With r2SCAN+rVV10, we obtain for La4Te3 [I-43d] a reflectance at 450 nm of 20 %, a reflectance at 550 nm of 44 %, a reflectance at 633 nm of 68 % and a reflectance at 650 nm of 68 %.

Calculations on MnPd2Au9 [P4/mmm] with r2SCAN meta-GGA yield an orbital-resolved DOS at EF for Mn 3d (eV⁻¹ per Mn atom) of 0.23, an orbital-resolved DOS at EF for Pd 4d (eV⁻¹ per Pd atom) of 0.22 and an orbital-resolved DOS at EF for Au 5d (eV⁻¹ per Au atom) of 0.11.

With r2SCAN meta-GGA, we obtain for BaLaMg2Sn2 [P-3m1] an interband ε2 averaged over 800–2500 nm of 18.

Calculations on Ge2As2Te5 [P-3m1] with r2SCAN+rVV10 yield a C11 of 103 GPa, a C12 of 21.4 GPa, a C13 of 23.4 GPa, a C33 of 42.9 GPa, a C44 of 31.0 GPa and a C14 of -14.2 GPa.

With r2SCAN meta-GGA, we obtain for Y2Cu2Au [P4/mbm] a lightness (L*) of 79, an a* of 0.00, a CIE b* of 21 and a C* (CIELAB color) of 21.

With HSE06 hybrid DFT, we obtain for indium(II) sulfide (InS) [I4/mmm] a calculated minimum direct band gap of 1.66 eV and a calculated Eg^SOC of 0.62 eV. When InS (orthorhombic, Pnnm) is measured, the band gap is 2.11 eV (single crystal, 10 K, optical absorption). When InS (β, orthorhombic) is measured, the smallest direct gap is 2.58 eV.

With r2SCAN shifted to the HSE06 gap, we obtain for BaMg3(P2O7)2 [P21/c] a 589 nm refractive index along an indicatrix axis inclined at 42° to a of 1.62, a n (E ∥ b, λ = 589 nm) of 1.62 and a n (λ = 589 nm, E at 19° to c) of 1.64.

Calculations on GdP5 [P21/m] with r2SCAN meta-GGA yield a ΔE to next VB (same spin) of 0.18 eV.

Calculations on Ag3NpI2Cl6 [C2/m] with r2SCAN+rVV10 yield a magnetic moment per atom of 0.18 Bohr magnetons per atom.

With r2SCAN+U, we obtain for Fe2P2O7 [C2/m] a distance to the convex hull of 84 meV/atom and a mass density of 2.39 g/cc.

Calculations on MnFe6Co5 [Cmmm] with r2SCAN meta-GGA yield a C44 of 131 GPa, a C55 of 134 GPa and a C66 of 62.6 GPa.

Calculations on Pd8Zn2Si [Immm] with r2SCAN meta-GGA yield an interband imaginary permittivity ε″ at 3 eV of 10 and an interband imaginary permittivity ε″ at 5 eV of 5.2.

With r2SCAN meta-GGA, we obtain for LaAuZnGe2 [I-4m2] a Zn quadrupolar coupling constant CQ (absolute value) of 10.3 MHz, a highest ν_NQR(Zn) of 3.08 MHz, a Ge-site Vzz of 7.21 ×10²¹ V/m², an EFG asymmetry parameter η at the Ge site of 0.11, a Ge quadrupolar coupling constant CQ (absolute value) of 34.2 MHz and a highest ν_NQR(Ge) of 5.69 MHz.

Calculations on Ba2Sn3Bi4 [P-1] with r2SCAN+rVV10 yield a ratio of absorption cross-section to particle volume for a small sphere suspended in water at wavelengths of 400 to 700 nm of 17 μm²/μm³ and a ratio of absorption cross-section to particle volume for a small sphere suspended in water at wavelengths of 700 to 1350 nm of 6.4 μm²/μm³.

Calculations on Cs3InBr6 [P42/m] with r2SCAN+rVV10 yield a mean Bader basin volume V_Bader of Cs of 37.5 Å^3, a mean Bader basin volume V_Bader of In of 15.1 Å^3 and a mean Bader basin volume V_Bader of Br of 38.8 Å^3.

With r2SCAN+rVV10, we obtain for Si2Te [Cmcm] a DOS at EF of 0.075 per eV per atom.

With r2SCAN+rVV10 shifted to the HSE06 gap, we obtain for C18H26N6O10 [P-1] a RI at 589 nm (vibration direction 26° from b) of 1.52, a refractive index approximately perpendicular to (001) at a wavelength of 589 nm of 1.77 and a 589 nm refractive index along an indicatrix axis inclined at 31° to a of 1.82.

Calculations on CsHg2MnBr8 [P-1] with r2SCAN+U+rVV10 yield an average volume per atom of 31.2 Å³ per atom.

With r2SCAN meta-GGA, we obtain for CaPtSn4 [P21/m] an unscreened free-carrier plasma energy ħω_p of 4.21 eV, a minimum unscreened plasma energy over polarizations of 3.57 eV, an energy of the lowest plasmon mode of 13.60 eV, a plasmonic quality factor −ε1/ε2 at 633 nm of 0.49, a percentage of solar radiation absorbed by an opaque slab of 31 % and a daylight transmittance of a 10 nm film of 20 %.

With r2SCAN shifted to the HSE06 gap, we obtain for Na3UV2S6 [C2/m] a n (λ = 589 nm, E at 14° to c) of 2.44, a 589 nm refractive index along an indicatrix axis inclined at 32° to a of 2.97 and a n (E ∥ b, λ = 589 nm) of 3.33.

With r2SCAN meta-GGA, we obtain for Ca2Au6Al3 [R-3c] an interband imaginary permittivity ε″ at 3 eV of 9.3 and an interband imaginary permittivity ε″ at 5 eV of 6.0.

With r2SCAN meta-GGA, we obtain for Sr2IrZn3Ge4 [P-4m2] a ratio of absorption cross-section to particle volume for a small sphere suspended in water at wavelengths of 400 to 700 nm of 20 μm²/μm³ and a ratio of absorption cross-section to particle volume for a small sphere suspended in water at wavelengths of 700 to 1350 nm of 5.7 μm²/μm³.

Calculations on Ni2CuZn [Cm] with r2SCAN meta-GGA yield an average Bader charge of Ni of -0.12 e, an average Bader charge of Cu of -0.01 e and an average Bader charge of Zn of 0.26 e.

Calculations on Tm3Rh3Ga8 [Immm] with r2SCAN meta-GGA yield an orbital-resolved DOS at EF for Tm 5d (eV⁻¹ per Tm atom) of 0.57, an orbital-resolved DOS at EF for Rh 4d (eV⁻¹ per Rh atom) of 0.67, an orbital-resolved DOS at EF for Ga 4s (eV⁻¹ per Ga atom) of 0.032 and an orbital-resolved DOS at EF for Ga 4p (eV⁻¹ per Ga atom) of 0.34.

With r2SCAN meta-GGA, we obtain for Ca2PtIn [Amm2] a real part ε1 of the complex permittivity for 633 nm light of -3.7 and an imaginary relative permittivity (2nk) at 633 nm of 7.0.

Calculations on La2Ni3AgSn4 [P-4m2] with r2SCAN meta-GGA yield a wavelength of the dip in reflectivity of 410 nm and a reflectivity at the dip of 38 %.

With r2SCAN+U+rVV10, we obtain for CdNi2Cl6 [P-31m] an in-plane (ab) hole effective mass of 2.5 m_e.

With r2SCAN+rVV10, we obtain for C7H7BF3KO [Pca21] a heat of formation of -0.85 eV per atom.

Calculations on NaH2SI [Pmma] with r2SCAN+rVV10 yield an average Bader charge of Na of 0.87 e, an average Bader charge of H of 0.05 e, an average Bader charge of S of -0.18 e and an average Bader charge of I of -0.79 e.

With HSE06 hybrid DFT, we obtain for Rb2PbO3 [Pnma] a calculated bandgap energy of 2.74 eV.

With r2SCAN meta-GGA, we obtain for Sc2AgAl [P4/mmm] an interband imaginary permittivity ε″ at 3 eV of 9.1 and an interband imaginary permittivity ε″ at 5 eV of 7.1.

Calculations on Sr2HgO2I2 [C2/m] with r2SCAN+rVV10 yield a mean Bader basin volume V_Bader of Sr of 18.9 Å^3, a mean Bader basin volume V_Bader of Hg of 23.2 Å^3, a mean Bader basin volume V_Bader of O of 15.8 Å^3 and a mean Bader basin volume V_Bader of I of 44.0 Å^3.